First-principles data

- ZnPdSr2 (R3m), (11-20) surface, d_slab = 6.6 Å: LDA N(E) within ~0.2 eV of E_F 0.585 states/eV per atom
- Sc2TiB6 (P6/mmm), (10-10) surface, 9.3 Å film: GGA-PBEsol γ_surf 3.3 J/m^2
- ZnO (Pbca), (010) surface, d_slab = 9.6 Å: r2SCAN+D4 ionization energy 6.1 eV [observed: ZnO (P63mc): ionisation energy 7.92 eV]
- CuNaRbAs (P2_1/m), Xe_i⁰, 32-atom supercell: r²SCAN largest host-atom relaxation distance 0.706 Å
- PdYBC (P4/nmm): r²SCAN a 3.739 Å, c 7.769 Å, crystallographic density D_x 6.672 g/cm^3, mean nearest-neighbor separation 1.896 Å, minimum distance between any two atoms 1.467 Å
- TaPt6Al (P4/mmm): HSE N(E) within ~0.4 eV of E_F 0.168 states/eV per atom
- CuMn2As2O8 (P-1): optB88-vdW (remark: doubtful: it includes the strain energy of another functional's geometry) formation energy from the elements -1.2 eV/atom
- AlAgMg2Se4 (I-42m), (100) surface, d_slab = 11.9 Å: HSE theoretical minimum direct energy gap 2.216 eV
- AlCuNi2 (I-4m2), Au_Ni (site 1 of 2), 1-in-16 replacement: r²SCAN (remark: doubtful: it includes the strain energy of another functional's geometry) energy of substitution 0.4 eV
- thortveitite-type In2Si2O7, Pb_In, 1-in-6 replacement: r²SCAN energy of substitution 2.6 eV
- WMoGe2 (P-6m2), (11-20) surface, 6.3 Å film: optB88-vdW (remark: doubtful: it includes the strain energy of another functional's geometry) γ_surf 2.0 J/m^2
- zircon VLuO4: r2SCANh+SOC theoretical largest eigenvalue gap in the neighborhood of the Fermi level 4.292 eV, theoretical ε(lowest unoccupied) − ε(highest occupied) 4.292 eV [observed: band gap 3.79 eV (normal-incidence reflectance maximum)]